Q: What does DFT-PBEsol give for AgCo$_{2}$GaF$_{8}$ [Cmmm, no. 65] (remark: not the ground state)?
A: The largest spin moment on one atom is 2.591 μB.

Q: What does DFT-r2SCAN give for Cr substituting for Ti (3-fold site) in TiO [P-62m] (1 in 18) (remark: doubtful: differences from other cells or methods may come from unequal k-meshes, smearings or other settings)?
A: The largest spin moment on one atom is 2.530 μB.

Task: estimate the DFT-r2SCAN result for $\mathrm{Mn_{V}}$ (site 3 of 3) in Ti$_{4}$V$_{3}$C$_{3}$N$_{4}$ [R3m, no. 160] (16.7% Mn) (remark: doubtful).
Answer: largest spin moment on one atom 3.704 μB

Q: What does r²SCAN+rVV10 give for MnB$_{2}$TiO$_{6}$ [R$\bar{3}$, no. 148]?
A: The largest spin moment on one atom is 4.384 μB.

Task: estimate the SOGGA11 result for Ba$_{3}$NiSb$_{2}$O$_{9}$ [P$\bar{3}$m1, no. 164].
Answer: largest spin moment on one atom 1.602 μB

Q: What does DFT-PBEsol give for a (001) slab of CsVS$_{2}$ [C2/c, no. 15] (10.3 Å film)?
A: The largest spin moment on one atom is 1.742 μB.

Task: estimate the BEEF-vdW result for Rb$_{2}$MnF$_{5}$ [P4/mmm, no. 123].
Answer: largest spin moment on one atom 3.605 μB
As measured, Rb2MnF5 (P4/mmm) has an ordered moment of 3.3 μB (for Mn, neutron powder diffraction).

Q: What does r²SCAN+D4 give for Bi$_{4}$CN$_{35}$ [P1, no. 1]?
A: The largest spin moment on one atom is 0.245 μB.